Computed values

We ran PBEsol0 on B1 INa and found that its calculated lowest direct bandgap is 5.254 eV. Measurements on it find a band gap of 5.9 eV (at an uncertain temperature).

When BiCs₃ (P6₃/mmc, hexagonal) is calculated with GGA-PBE, the cell volume per atom is 54.4 Å³/atom.

We ran MACE-MPA-0 (machine-learned potential) on CoFePt (C2/m, monoclinic) (+1% equibiaxial strain in (100)) and found that its energy difference ΔE with respect to the unstrained lattice is 2.713 meV/atom and its avg. in-plane stress (+ = tension) is 3.250 GPa.

We ran HSE06@PBE on Mg₃P₂ (Pn3̄m, cubic) (+0.75% equibiaxial strain in (111)) and found that its calculated lowest direct bandgap is 1.855 eV. Experiment gives unstrained Mg3P2 (Ia-3) a band gap of 1.6 eV (approximate value).

When IrCo (R-3m) (-0.5% biaxial strain in the (0001) plane) is calculated with GGA-PBEsol, the lattice strain perpendicular to the (0001) planes is 0.246 %.

When Sn2S3Te (Ima2) is calculated with rSCAN, the cell volume per atom is 26.1 Å³/atom.

When InGa5As3Bi3 (P3m1) is calculated with DFT-LDA, the enthalpy of formation is -0.04 eV per atom.

We ran GGA-PBE on Al₂InN₄Sc (P3m1, trigonal) and found that its frequency of the lowest Γ-point optical mode (negative values denote imaginary frequencies) is 84.94 1/cm and its mean high-frequency relative permittivity is 5.862.

When Rh (P6₃/mmc, hexagonal) is calculated with r²SCAN, the frequency of the lowest Γ-point optical mode (negative values denote imaginary frequencies) is 90.63 1/cm.

We ran r²SCAN on W2GeSi3 (Cmmm) and found that its average DOS within approximately ±0.4 eV of the Fermi level is 0.123 states/eV per atom.

We ran SevenNet-l3i5 (machine-learned potential) on O₃PbTi (Pm3̄m, cubic) (P = 5 GPa) and found that its GH is 93.74 GPa, its E_Hill is 242.2 GPa, its C11 is 322.9 GPa, its C12 is 129.3 GPa, its C44 is 91.77 GPa and its Poisson's ratio (Voigt–Reuss–Hill average) is 0.292. As measured, O3PbTi (P4mm) at ambient pressure has a Young's modulus of 81 GPa (298 K). As measured, O3PbTi (cubic paraelectric, Pm-3m) at ambient pressure has a C11 of 234 GPa (783 K) and a C44 of 62 GPa (783 K). As measured, O3PbTi (perovskite, P4mm) at ambient pressure has a Poisson's ratio of 0.2 (ceramic, approximate).

When AlGa₃In₂Sb₆ (P3m1, trigonal) is calculated with GGA-PBEsol, the cell volume per atom is 30.7 Å³/atom.

We ran PBE+D3(BJ) on ordered In₀.₅Ga₀.₅Se (P3̄m1, trigonal) and found that its C13 is 10.95 GPa, its C33 is 36.20 GPa, its C44 is 8.94 GPa and its Poisson's ratio (Voigt–Reuss–Hill average) is 0.261.

We ran rev-vdW-DF2 on W5GeSi9 (Fmm2) (-2.4% uniaxial strain along [010]) (remark: doubtful: the average over energy may be far from the value at the Fermi level itself, and can even change the other way) and found that its average DOS within approximately ±0.4 eV of the Fermi level is 0.161 states/eV per atom.

When Mg4SnSe4Te (R3m) is calculated with PET-OMat-S (machine-learned potential), the cell volume per atom is 23.4 Å³/atom.

When C₂SiZr (P3m1, trigonal) is calculated with GGA-PBE, the bulk modulus K is 158 GPa.